Within DFT (LDA), Ge4SnC3 (space group P3m1) (remark: without LO-TO splitting) is found to have a highest-frequency Γ mode without LO–TO splitting of 861 cm-1.

LiNbO3-type MgTiO3 (space group R3c) (+2% biaxial strain in the (10-10) plane) was studied in DFT-PBEsol (remark: without LO-TO splitting), where its highest-frequency Γ mode without LO–TO splitting equals 770 cm-1. As measured, unstrained MgTiO3 (R-3) has a highest zone-centre phonon of 714 cm⁻¹ (powder, 293 K, Raman spectroscopy).

ordered Sn0.25Si0.75 (space group P3m1, no. 156) was studied in DFT-PBEsol (remark: without LO-TO splitting), where its highest-frequency Γ mode without LO–TO splitting equals 456 cm-1.

Within DFT-HSE06, CaCd2ZnSe4 (space group R3m) (at 2 GPa) (remark: without LO-TO splitting) is found to have a highest-frequency Γ mode without LO–TO splitting of 269 cm-1.

Hf3CP2 (space group Immm, no. 71) was studied in DFT-PBEsol (remark: without LO-TO splitting), where its highest-frequency Γ mode without LO–TO splitting equals 530 cm-1.

Mg3Cd2ZnTe6 (space group P-4m2, no. 115) was studied in PET-OMat-S (machine-learned potential) (remark: without LO-TO splitting), where its highest-frequency Γ mode without LO–TO splitting equals 276 cm-1.

Li4AgBr5 (space group R3m, no. 160) was studied in DFT-r2SCAN (remark: without LO-TO splitting), where its highest-frequency Γ mode without LO–TO splitting equals 366 cm-1.

Within MACE-MPA-0 (machine-learned potential), Ti3C2N (space group P-3m1, no. 164) (remark: without LO-TO splitting) is found to have a highest-frequency Γ mode without LO–TO splitting of 684 cm-1.